DFT results

At the r²SCAN level, MoWSb3 in Cm (at 4 GPa) shows a longest distance from W to its first shell of neighbours of 2.907 Å and a change in volume of -3.201 %. According to r²SCAN, Co₃AgCu₂Au₂ in R3m has a density of states within about 0.2 eV of the Fermi level of 0.510 states/eV per atom, a spin polarisation near the Fermi level of -46.13 % and a largest spin moment on one atom of 2.008 μB. According to PBEsol+SOC, AlCo₃ in Pm3̄m ((001)-plane biaxial strain: +3%, cell clamped out of plane) has a density of states within about 0.2 eV of the Fermi level of 1.634 states/eV per atom, a largest spin moment on one atom of 1.398 μB and a largest orbital moment on one atom, in size of 0.116 μB. At the MACE-MPA-0 (machine-learned potential) level, Ir₂PbGa₂ in P6₃/mmc shows a shear modulus (Hill average) of 32.82 GPa, a Young's modulus (Hill average) of 89.66 GPa, an elastic constant C11 of 129.4 GPa, an elastic constant C12 of 90.28 GPa, an elastic constant C13 of 100.8 GPa and an elastic constant C33 of 181.7 GPa. At the SevenNet-0 (machine-learned potential) level, Al2B6N5P3 in P3m1 shows a formation energy of -0.50 eV/atom. At the MS-PBEl level, Ni₂Cu₄Al₉ in P3̄m1 shows a formation energy of -0.37 eV/atom. At the HISS level, YPt4Ag in F-43m shows a volume of 17.6 Å³/atom. At the GGA-PBEsol level, InP in P6₃/mmc shows a density of states within about 0.2 eV of the Fermi level of 0.348 states/eV per atom and a mean Fermi velocity of 6.801 10⁵ m/s. At the r²SCAN level, cubic Laves phase ScCo₂ (ferromagnetic) (remark: doubtful: it includes the strain energy of another functional's geometry) shows a formation energy of -0.29 eV/atom. In the lab, ScCo2 (Fd-3m) shows a formation enthalpy of -97.5 kJ/mol, or -0.337 eV per atom (give or take 0.022, by direct synthesis calorimetry). According to mBEEF, V₅MnSi₂ in P4̄m2 (+1.5% strain along [001], no Poisson relaxation) has a density of states within about 0.2 eV of the Fermi level of 0.637 states/eV per atom. At the r²SCAN level, MgB₂GeO₆ in R3̄ (shear strain of +3% between the [11̄00] and [0001] directions) shows a hole mass (harmonic mean over directions) of 1.513 m_e, an energy relative to the unstrained cell of 1.888 meV/atom and a shear stress of 2.332 GPa. At the MACE-MPA-0 (machine-learned potential) level, Pd₂Pt₂Al in I4/mmm (uniaxial strain ∥ [100]: +3%) shows an energy relative to the unstrained cell of 4.677 meV/atom and a uniaxial stress, positive in tension of 2.967 GPa.